Within r2SCAN meta-GGA, MnFe<sub>2</sub> [P-3m1, trigonal] (under biaxial strain of -2% in the (0001) plane) is found to have a magnetic moment of 1.9 Bohr magnetons per atom.
CoPtAl5 [Cm] was studied in r2SCAN meta-GGA (remark: doubtful: it includes the strain energy of another functional's geometry), where its ΔE<sub>f</sub> equals -0.4 eV/atom.
sulvanite-type copper tantalum selenide was studied in rSCAN, where its cell volume per atom equals 23 Å3/atom.
Within GGA-PBEsol, a two-dimensional (2D) nanosheet of platinum diselenide (uniaxially strained in-plane by -1.2%, normal to a shortest lattice vector) is found to have a valence band maximum below the vacuum level of 5.6 eV.
Within PBE+U, Eu2CaO3 [C2/c] is found to have a maximum spin magnetic moment on a single atom of 6.720 μ_B.
ReTcB<sub>4</sub> [C2/m, monoclinic] (under biaxial strain of +1.5% in the (001) plane) was studied in GGA-PBE, where its N(E) within ~0.4 eV of E<sub>F</sub> equals 0.226 states/eV per atom.
ordered In<sub>0.5</sub>Ga<sub>0.5</sub>P<sub>0.75</sub>As<sub>0.25</sub> [R3m, rhombohedral] (-3% [0001] uniaxial strain) was studied in r2SCAN meta-GGA, where its lattice parameter a equals 4.074 Å, its unit-cell parameter c equals 38.73 Å, its ρ equals 4.804 g/cc, its average distance from each atom to its closest neighbor equals 2.415 Å, its shortest In–X distance (X in the first shell) equals 2.502 Å and its largest In–ligand distance in the first coordination shell equals 2.578 Å.
WMo<sub>2</sub>VSeO<sub>7</sub> [Cm, monoclinic] was studied in DFT-LDA (remark: doubtful: it includes the strain energy of another functional's geometry), where its ΔE<sub>f</sub> equals -2.1 eV/atom.
Within GGA-PBEsol, MoPd<sub>2</sub>NiGe<sub>2</sub> [P-4m2, tetragonal] is found to have a ΔE<sub>f</sub> of -0.2 eV/atom.
Within GGA-PBEsol, WSnSe<sub>2</sub>Te<sub>2</sub> [P3m1, trigonal] (remark: doubtful: it includes the strain energy of another functional's geometry) is found to have a ΔE<sub>f</sub> of -0.1 eV/atom.
Within DFT-LDA, CdHg<sub>5</sub>Te<sub>6</sub> [C2, monoclinic] (under biaxial strain of +3% in the (001) plane) is found to have an elastic strain energy of 11.37 meV per atom and a mean biaxial stress (tension positive) of 1.979 GPa.
AlYO<sub>3</sub> [P3m1, trigonal] (under biaxial strain of +1% in the (0001) plane) was studied in GW (G0W0 from PBE), where its calculated minimum direct energy gap equals 4.540 eV.
Ag<sub>4</sub>GeSe<sub>2</sub>S<sub>2</sub> [P-42<sub>1</sub>m, tetragonal] was studied in SevenNet-0 (machine-learned potential), where its lowest optical-branch frequency at the BZ center (negative for an imaginary mode) equals -38.06 cm-1.
Within GGA-PBEsol, HfWFe2 [Pmmm] (on the lattice of HfWRu2) is found to have an average distance from each atom to its closest neighbor of 2.693 Å and an avg. NN distance at the Fe site (14 neighbors) of 2.911 Å.
tin antimonide [Pmna, orthorhombic] (under biaxial strain of -2% in the (001) plane) was studied in GGA-PBEsol, where its cell volume per atom equals 27 Å3/atom. Experiment gives unstrained SnSb (Fm-3m) a volume of 28.79 Å³/atom (diffraction).
TaTi<sub>3</sub>O<sub>8</sub> [Cmmm, orthorhombic] was studied in GGA-PBE, where its cell volume per atom equals 11 Å3/atom.